HfRhIn (Cmcm)
functional: DFT-r2SCAN
cell volume per atom: 18.5 Å3/atom

Fr2PdSe2 (Immm)
functional: r2SCAN+rVV10
cell volume per atom: 33.1 Å3/atom

Sc₈Co₂Ru (C2/m)
functional: DFT-r2SCAN
cell volume per atom: 20.0 Å3/atom

Ca₂Pd₃O₈ (C2/m)
functional: DFT-r2SCAN
cell volume per atom: 12.7 Å3/atom

Ca₉Y₃Co₄O₂₄ (P1)
functional: r2SCAN+U
cell volume per atom: 12.4 Å3/atom

MgAg₈Sn₂ (C2/m)
functional: DFT-r2SCAN
cell volume per atom: 18.6 Å3/atom

MoMnInC (P-3m1)
functional: DFT-r2SCAN
cell volume per atom: 13.7 Å3/atom

Rb₅Nb₂S₄Br₉ (Immm)
functional: r2SCAN+rVV10
cell volume per atom: 30.6 Å3/atom

HgIn₂Bi (Fm-3m)
functional: r2SCAN+rVV10
cell volume per atom: 27.7 Å3/atom

RbNaRhCl6 (P312)
functional: r2SCAN+rVV10
cell volume per atom: 29.6 Å3/atom

K₃RaBr₄ (P6₃/mmc)
functional: r2SCAN+rVV10
cell volume per atom: 36.7 Å3/atom

LaYAl₂ (Fm-3m)
functional: DFT-r2SCAN
cell volume per atom: 25.5 Å3/atom

KNiUSe₃ (Cmcm)
functional: r2SCAN+rVV10
cell volume per atom: 25.3 Å3/atom

FeNi15Cu4 (P4/mmm)
functional: DFT-r2SCAN
cell volume per atom: 10.7 Å3/atom

CaNiGeSi2 (I4mm)
functional: DFT-r2SCAN
cell volume per atom: 16.6 Å3/atom

CuAg₄In (P4/mmm)
functional: DFT-r2SCAN
cell volume per atom: 17.2 Å3/atom

Mo₂Ru₅SiB₂ (P4/mbm)
functional: DFT-r2SCAN
cell volume per atom: 12.1 Å3/atom

PdAu4In (C2/m)
functional: DFT-r2SCAN
cell volume per atom: 17.6 Å3/atom

ScZr₃F₁₅ (R-3c)
functional: DFT-r2SCAN
cell volume per atom: 12.3 Å3/atom

C8H18N2O4 (C2/m)
functional: r2SCAN+rVV10
cell volume per atom: 7.9 Å3/atom
measured: volume = 8.38 Å³/atom (298 K, diffraction)

Ba3O2(AsO4) (Cmc21)
functional: DFT-r2SCAN
cell volume per atom: 19.8 Å3/atom

HfZrAuIn (P4mm)
functional: DFT-r2SCAN
cell volume per atom: 20.4 Å3/atom

Y₅TiAs₆ (C2/m)
functional: DFT-r2SCAN
cell volume per atom: 23.3 Å3/atom

C₁₈H₁₂F₄ (P-1)
functional: r2SCAN+rVV10
cell volume per atom: 9.7 Å3/atom
measured: volume = 10.41 Å³/atom (183 K, diffraction)

MgFe₂(PO₄)₂ (P1)
functional: r2SCAN+U
cell volume per atom: 11.4 Å3/atom

LaPd₂Si₃ (I4/mmm)
functional: DFT-r2SCAN
cell volume per atom: 18.4 Å3/atom

Zr₅NbC₆ (C2/m)
functional: DFT-r2SCAN
cell volume per atom: 12.7 Å3/atom

MgTiAuIn (P4mm)
functional: DFT-r2SCAN
cell volume per atom: 19.1 Å3/atom

CrNi6Au (P4/mmm)
functional: DFT-r2SCAN
cell volume per atom: 11.6 Å3/atom

YbThSi₂O₇ (C2)
functional: DFT-r2SCAN
cell volume per atom: 13.9 Å3/atom

Tl₄MnIn₃S₈ (R-3m)
functional: DFT-r2SCAN
cell volume per atom: 23.5 Å3/atom

CoInTiTe₃ (P2₁/m)
functional: r2SCAN+rVV10
cell volume per atom: 26.1 Å3/atom